Simulation summary

KLaO₆Ti₂ [P4/mmm, #123], V(La)⁰, 40-atom cell, from the pure elements
functional: LDA
energy of formation: 13.35 eV

L12 Mg₃Sn, Sn(Mg)⁰, 32-atom cell, Sn-rich
functional: r2SCAN
remark: doubtful
energy of formation: -0.03 eV

2H-TaS2 [P63/mmc], sheet, 1 layer
functional: r2SCAN+D3(BJ)
density of electronic states g(E) within roughly 0.2 eV on either side of the Fermi level: 0.759 states/eV per atom

rhombohedral LAO
functional: SevenNet-0 (machine-learned potential)
second-order elastic constant C44: 85.32 GPa
Voigt-Reuss-Hill Poisson ratio ν_VRH: 0.345
longitudinal wave velocity of the polycrystalline aggregate: 6.299 km/s
transverse elastic wave velocity in the polycrystal: 3.067 km/s
θ_D^el: 459.3 K
experiment: C44 = 121 GPa (Brillouin scattering and ultrasound)

CrO₃ (chromium trioxide) [Ama2, #40]
functional: LDA+U
calculated maximum gap around the Fermi energy: 2.023 eV
calculated ε(lowest unoccupied) − ε(highest occupied): 2.023 eV
experiment: optical gap = 2.0 eV

Hf₂O₈SnZr [Cm, #8]
functional: PBE
E_form: -2.97 eV per atom

CoNiBr4 [C2/m]
functional: rev-vdW-DF2
lattice parameter a: 12.34 angstrom
unit-cell edge length b: 3.607 angstrom
c-axis lattice parameter: 6.374 angstrom
volumetric mass density: 5.193 g/cc
⟨d_NN⟩: 2.537 angstrom
conventional unit-cell parameter β: 99.63 deg

BrMg₂P(11-20) slab [R3m, #160], 16.9 Å film
functional: PBE0@PBE
VBM depth below vacuum: 5.92 eV

TiNbO4, (100) film, about 10 Å thick ({110} on the underlying tetragonal axes)
functional: r2SCAN
calculated E_g: 0.00 eV

GeHf₂N₈Si₃ [Cm, #8]
functional: LDA
remark: doubtful: the cell and its end members may not have kept one structure
E_mix (ref. Ge₃Si₃N₈ and Hf₃Si₃N₈, both Imm2): 68.93 meV atom⁻¹

Zn4S3Se [P3m1], (11-20) surface, 3.8 Å film
functional: r2SCAN
electron affinity: 2.93 eV

HfTiN2 [P2/m], neutral H interstitial, 24-atom cell, from the pure elements
functional: PBEsol
energy of formation: 1.80 eV

delafossite PdCoO2 [R-3m], Al substituting for Co, 1 in 7
functional: PBE
density of electronic states g(E) within roughly 0.4 eV on either side of the Fermi level: 0.304 states/eV per atom

AlAs₂Ga₂P(010) slab [Imm2, #44], 12.0 Å film
functional: LDA
electron affinity: 4.26 eV

AsB₃Sb₂ [Imm2, #44]
functional: PBE0@PBE
calculated smallest direct gap: 2.554 eV

N₂SrZn₂ [P-3m1, #164]
functional: HSE06@PBE
calculated E_g: 1.68 eV
experiment: band gap = 1.6 eV (powder)